- Dy<sub>2</sub>CdTe<sub>4</sub> (Fd-3m): DFT-HSE06 (remark: 4f levels left out) computed minimum direct energy gap 0.59 eV
- LiBe2AlS4 (Pmn21): DFT-r2SCAN computed minimum direct energy gap 4.61 eV
- MgHf<sub>2</sub>N<sub>2</sub>S<sub>2</sub> (R-3m): DFT-HSE06 computed minimum direct energy gap 3.51 eV
- PtCrNbO6 (P312): DFT-HSE06 computed minimum direct energy gap 2.68 eV
- NaAg<sub>2</sub>Be<sub>4</sub>Al<sub>3</sub>O<sub>10</sub> (R-3m): DFT-HSE06 computed minimum direct energy gap 4.26 eV
- rhombohedral diarsenic tritelluride: HSE06+D3 computed minimum direct energy gap 0.28 eV, density ρ 6.82 g/cm³ [experiment: As2Te3 (monoclinic, C2/m): band gap 1.0 eV (0 K), density 6.25 g/cm³]
- GeSi<sub>2</sub>As<sub>3</sub> (Cmc2<sub>1</sub>): r²SCAN+rVV10 computed minimum direct energy gap 1.10 eV
- MgMnB<sub>2</sub>O<sub>5</sub> (P-1): r²SCAN+U computed minimum direct energy gap 4.12 eV
- Rb2TiIr2WO12 (Cm): DFT-HSE06 computed minimum direct energy gap 1.43 eV
- hafnium(IV) oxide (HfO<sub>2</sub>) (Pnma): PBE0 computed minimum direct energy gap 7.04 eV, computed fundamental gap including spin–orbit effects 7.04 eV, density ρ 8.21 g/cm³, energy relative to competing phases 115 meV/atom [experiment: HfO2 (monoclinic, P21/c): smallest direct gap 5.61 eV (powder, 300 K, diffuse reflectance), band gap 6.0 eV (approximate); HfO2 (phase not stated): density 10.2 g/cm³]
- C<sub>12</sub>H<sub>11</sub>BNF<sub>3</sub> (P1): DFT-HSE06 computed minimum direct energy gap 2.63 eV
- Te<sub>4</sub>O<sub>9</sub> (R-3): HSE06+D3 computed minimum direct energy gap 3.89 eV, computed fundamental gap including spin–orbit effects 3.71 eV, density ρ 6.08 g/cm³, energy relative to competing phases -7 meV/atom [experiment: density 5.9 g/cm³ (single crystal)]
- AgCuB<sub>2</sub>S<sub>4</sub> (I-4): DFT-HSE06 computed minimum direct energy gap 3.05 eV, density ρ 4.39 g/cm³
- KNaHg<sub>2</sub>Sb<sub>2</sub>Te<sub>6</sub> (Pmn2<sub>1</sub>): r²SCANh computed minimum direct energy gap 1.68 eV, density ρ 5.32 g/cm³, energy relative to competing phases 17 meV/atom
- CuNbMoTe<sub>4</sub> (Pbcm): DFT-HSE06 computed minimum direct energy gap 0.96 eV, density ρ 7.51 g/cm³, energy relative to competing phases 45 meV/atom
- ilmenite-type lithium metatantalate (R-3): PBE0 computed minimum direct energy gap 6.96 eV, computed fundamental gap including spin–orbit effects 6.92 eV, density ρ 6.97 g/cm³, energy relative to competing phases 48 meV/atom [experiment: LiTaO3 (R3c): smallest direct gap 4.9 eV (298 K), band gap 4.7 eV, density 7.4564 g/cm³ (single crystal)]
- HgCdSe<sub>2</sub> (P-4m2): DFT-HSE06 computed minimum direct energy gap 0.63 eV
- Zn2AuInSn2Te8 (P-4): DFT-HSE06 computed minimum direct energy gap 0.93 eV
- SrPb<sub>3</sub>Se<sub>4</sub> (Pm-3m): DFT-HSE06 computed minimum direct energy gap 0.84 eV
- Ca<sub>2</sub>Ge<sub>3</sub>O<sub>8</sub> (R-3m): DFT-HSE06 computed minimum direct energy gap 4.96 eV, computed fundamental gap including spin–orbit effects 4.56 eV
- K<sub>3</sub>BaYZrSb<sub>4</sub> (P1): DFT-HSE06 computed minimum direct energy gap 1.15 eV, computed fundamental gap including spin–orbit effects 1.11 eV
- AgCuMgGeTe<sub>4</sub> (I-4): DFT-HSE06 computed minimum direct energy gap 1.12 eV
- wurtsalt ZnZrN<sub>2</sub> (P3m1): DFT-r2SCAN computed minimum direct energy gap 3.10 eV
- RaAl<sub>12</sub>O<sub>19</sub> (P6<sub>3</sub>mc): DFT-HSE06 computed minimum direct energy gap 6.55 eV, computed fundamental gap including spin–orbit effects 6.16 eV
- NaBeP (P-6m2): DFT-HSE06 computed minimum direct energy gap 2.41 eV
- CsHgInSe3 (C2/c): DFT-HSE06 computed minimum direct energy gap 1.92 eV
- arsenic anhydride (As<sub>2</sub>O<sub>5</sub>) (Pnma): DFT-HSE06 computed minimum direct energy gap 2.95 eV, density ρ 4.74 g/cm³, energy relative to competing phases 66 meV/atom [experiment: As2O5 (phase not stated): density 4.32 g/cm³ (amorphous powder)]
- nickel(II) bromate (Ni(BrO<sub>3</sub>)<sub>2</sub>) (P2<sub>1</sub>): r²SCAN+U computed minimum direct energy gap 3.75 eV
- K<sub>3</sub>BiTe<sub>3</sub> (P2<sub>1</sub>3): DFT-HSE06 computed minimum direct energy gap 2.20 eV, computed fundamental gap including spin–orbit effects 1.72 eV
- Li<sub>2</sub>TaNbIr<sub>2</sub>Ga<sub>2</sub> (R3m): DFT-HSE06 computed minimum direct energy gap 1.38 eV, computed fundamental gap including spin–orbit effects 1.19 eV
- Cd2V2O7 (C2/m): SCAN computed minimum direct energy gap 3.05 eV
- MgGa<sub>2</sub>SnN<sub>4</sub> (I-42m): DFT-HSE06 computed minimum direct energy gap 2.40 eV, computed fundamental gap including spin–orbit effects 2.40 eV